Crystal & Space group & observed & Method & Compression modulus [GPa] \\
\hline
Ca4Ni3O10 & Pbca, No. 61 & - & DFT (r2SCAN) & 126 \\
VSb2 & I4/mcm & - & DFT (r2SCAN) & 71 \\
TiCuSi & P4/nmm, No. 129 & - & DFT (r2SCAN) & 159 \\
Cd2Ta2O7 & Fd-3m & - & DFT (r2SCAN) & 174 \\
Ca5V3O13 & P1 & - & r2SCAN+rVV10 & 79 \\
W2ReRh3 & P2/m, No. 10 & - & DFT (r2SCAN) & 327 \\
Sr3Bi8CdO24 & P-31m & - & r2SCAN+rVV10 & 91 \\
Pb8Tb18MnI18 & Cm, No. 8 & - & r2SCAN+rVV10 & 24 \\
Ta2RuAu & Pmma, No. 51 & - & DFT (r2SCAN) & 231 \\
CsGaF3 & Fm-3m & - & r2SCAN+rVV10 & 47 \\
Rb4Nb9O16 & C2/m, No. 12 & - & DFT (r2SCAN) & 121 \\
BaBe2As2 & I4/mmm, No. 139 & - & r2SCAN+rVV10 & 66 \\
Y3Ru2ZnN & Fd-3m, No. 227 & - & DFT (r2SCAN) & 122 \\
Mg15Hf16WN32 & Pmm2, No. 25 & - & DFT (r2SCAN) & 212 \\
Mg16Se13S3 & P63/mmc, No. 194 & - & DFT (r2SCAN) & 68 \\
SnBi & P63/mmc, No. 194 & - & r2SCAN+rVV10 & 28 \\
Ti5N4 & I4/m, No. 87 & - & DFT (PBEsol) & 245 \\
ZrSi7 & Cmcm & - & DFT (r2SCAN) & 103 \\
Mn3FeAl4 & P4/mmm, No. 123 & - & DFT (r2SCAN) & 105 \\
FeSbO3 & R-3 & - & r2SCAN+U & 30 \\
Y4Sb3O & P4/nmm & - & DFT (PBEsol) & 77 \\
cubic cobalt(II) oxide & Fm-3m, No. 225 & bulk modulus = 191 GPa (halite, 298 K, isothermal) & DFT (r2SCAN) & 199 \\
PbY2F8 & C2/m, No. 12 & - & r2SCAN+rVV10 & 98 \\
Ca2MgSn2S5 & R-3m, No. 166 & - & r2SCAN+rVV10 & 65 \\
CuZr2(AsO4)3 & R-3c, No. 167 & - & DFT (r2SCAN) & 93 \\
Ir2Zn & P-3m1, No. 164 & - & r2SCAN+rVV10 & 280 \\
Sc2ZrNi4Si4 & Immm, No. 71 & - & DFT (r2SCAN) & 161 \\
LiNbO3-type FeGaO3 & R3c & bulk modulus = 223 GPa (powder, synchrotron X-ray diffraction in a diamond anvil cell) & r2SCAN+U+rVV10 & 228 \\
ScGa2Al & P4/mmm, No. 123 & - & DFT (r2SCAN) & 87 \\
Li3Ba4CuAs4 & P63/mmc, No. 194 & - & DFT (r2SCAN) & 42 \\
In8Ga3N11 & Cmc21, No. 36 & - & DFT (r2SCAN) & 153 \\
La4Pd2HfTe8 & I-4, No. 82 & - & r2SCAN+rVV10 & 57 \\